We ran HSEsol+SOC on tetragonal lanthanum gallium oxide (La2GaO2) (I4/mmm) and found that its computed energy gap is 0.0 eV.

We ran DFT-r2SCAN on tetragonal Cu2NiSn intermetallic (P4/mmm) (-4.5% [110] uniaxial strain) and found that its volume per atom is 13 Å³ per atom. When unstrained Cu2NiSn (Fm-3m) is measured, the volume is 13.26 Å³/atom (diffraction).

We ran MS-B86bl on Zr2Al3 (Fdd2) (-3% biaxial strain in the (001) plane) and found that its volume per atom is 18 Å³ per atom.

We ran DFT-PBEsol on monoclinic neptunium silicide (NpSi) (P21/m) (remark: doubtful: this method may have relaxed the cell to another structure than the given one) and found that its volume per atom is 19 Å³ per atom. In the lab, NpSi (Pnma) shows a volume of 21.18 Å³/atom (diffraction).